Computed values

1. K2NiF4-type Rb2MgF4: r2SCAN lattice constant a 4.053 angstrom, lattice parameter c 13.79 angstrom, volumetric mass density 3.977 g/cm^3, mean nearest-neighbour distance 2.248 angstrom [measured: a = 4.055, c = 13.79 Å (K2NiF4 type)]
2. MgIrGa (I4mm), (001) in-plane biaxial strain of +1%: r2SCAN lattice constant a 3.195 angstrom, lattice parameter c 8.960 angstrom, volumetric mass density 10.39 g/cm^3, mean nearest-neighbour distance 2.646 angstrom, shortest Ga–neighbor distance in the first coordination shell 2.597 angstrom, out-of-plane strain ε_⊥ for the (001) orientation -1.244 %
3. CaGeO3 perovskite (Pnma), -1.5% biaxial strain in the (100) plane: r2SCAN lattice constant a 5.344 angstrom, unit cell dimension b 7.337 angstrom, lattice parameter c 5.182 angstrom, volumetric mass density 5.254 g/cm^3, mean nearest-neighbour distance 1.966 angstrom, shortest Ca–neighbor distance in the first coordination shell 2.299 angstrom [measured: CaGeO3 (orthorhombic GdFeO3-type perovskite, Pnma): a = 5.261, b = 5.27, c = 7.447 Å (single crystal, 300 K, Pbnm setting, single-crystal X-ray diffraction, on the paper's own axes); unstrained CaGeO3 (perovskite, Pnma): density 5.17 g/cm³]
4. K3OBr (P4/mbm): HSE06 lattice constant a 7.370 angstrom, lattice parameter c 5.253 angstrom, volumetric mass density 2.481 g/cm^3, mean nearest-neighbour distance 2.799 angstrom
5. TiNbRu3Ga (Amm2), ε_[001] = +1.5%, uniaxial: r2SCAN lattice constant a 3.108 angstrom, unit cell dimension b 4.288 angstrom, lattice parameter c 13.19 angstrom, volumetric mass density 9.706 g/cm^3, mean nearest-neighbour distance 2.638 angstrom, shortest Nb–neighbor distance in the first coordination shell 2.649 angstrom
6. Ga6AlAsSb6 (Imm2), ε_[100] = -1%, uniaxial: HSE06 lattice constant a 4.253 angstrom, unit cell dimension b 30.10 angstrom, lattice parameter c 6.097 angstrom, volumetric mass density 5.323 g/cm^3, mean nearest-neighbour distance 2.597 angstrom, shortest Al–neighbor distance in the first coordination shell 2.526 angstrom
7. ScZn2SbO6 (R3), ε_[0001] = +2.4%, uniaxial: r2SCAN lattice constant a 5.199 angstrom, lattice parameter c 14.38 angstrom, volumetric mass density 5.825 g/cm^3, mean nearest-neighbour distance 1.994 angstrom, shortest Sc–neighbor distance in the first coordination shell 2.070 angstrom, largest Sc–ligand distance in the first coordination shell 2.174 angstrom
8. lanthanum oxybromide (P4/nmm), at 1.5 gigapascals: r2SCAN lattice constant a 4.142 angstrom, lattice parameter c 7.379 angstrom, volumetric mass density 6.161 g/cm^3, mean nearest-neighbour distance 2.689 angstrom, shortest O–neighbor distance in the first coordination shell 2.391 angstrom, largest O–ligand distance in the first coordination shell 2.391 angstrom [measured: LaOBr (PbFCl type, P4/nmm) at ambient pressure: a = 4.14, c = 7.36 Å, density 6.11 g/cm³ (X-ray density from lattice constants, X-ray diffraction)]